Calculated properties

C3N6Y2 (space group R-3c, No. 167), biaxially strained by +3.6% in the (0001) plane / hybrid DFT (HSE06) / theoretical lowest direct band-gap energy E_dir: 5.282 eV / strain energy per atom: 11.91 meV per atom / avg. in-plane stress (+ = tension): 3.365 GPa
fcc Ar / PBEsol+D3(BJ)-ATM+SOC / theoretical lowest direct band-gap energy E_dir: 8.507 eV; vs observed: band gap = 14.15 eV
In2MgO4 (space group Cmce, No. 64) / DFT-LDA / theoretical lowest direct band-gap energy E_dir: 0.722 eV
C17H22B10 (space group P-1, No. 2), external pressure of 0.5 GPa / HSE06+D3(BJ) (remark: doubtful: the cell isn't fully relaxed) / theoretical lowest direct band-gap energy E_dir: 2.799 eV / hole eff. mass (directional harmonic avg.): 3.984 mₑ
As2LaNa3 (space group P-3m1, No. 164) / hybrid DFT (HSE06) / theoretical lowest direct band-gap energy E_dir: 2.062 eV / median optical excitation energy: 3.758 eV
HgK2Se4Si (space group I-42m, No. 121), lattice fixed to that of K2HgGeSe4 / hybrid DFT (HSE06) / theoretical lowest direct band-gap energy E_dir: 2.856 eV / G_Hill: 10.03 GPa / Young's modulus (Voigt–Reuss–Hill average): 25.85 GPa / elastic stiffness c11: 33.41 GPa / elastic stiffness c12: 12.26 GPa / elastic stiffness c13: 6.29 GPa
AlIn5P4Sb2 (space group Cm, No. 8), +1% strain along [010], no Poisson relaxation / hybrid DFT (HSE06) / theoretical lowest direct band-gap energy E_dir: 0.455 eV
Ca2Ga2O5 (space group Ima2), -2% biaxial strain in the (001) plane / evGW0@r²SCAN / theoretical lowest direct band-gap energy E_dir: 4.903 eV
PtS8Ti3 (space group R-3m, No. 166), biaxially strained by +4.5% in the (0001) plane / DFT (r2SCAN) / theoretical lowest direct band-gap energy E_dir: 0.585 eV
Na2S2SbScSe2 (space group P2/m, No. 10) / DFT-LDA / theoretical lowest direct band-gap energy E_dir: 1.381 eV
Mg2Pb3SSe4 (space group R3m) / hybrid DFT (HSE06) / theoretical lowest direct band-gap energy E_dir: 1.610 eV
C15H26O3S (space group P1, No. 1), external pressure of 1.5 GPa / GW (G0W0@HSE06) / theoretical lowest direct band-gap energy E_dir: 7.480 eV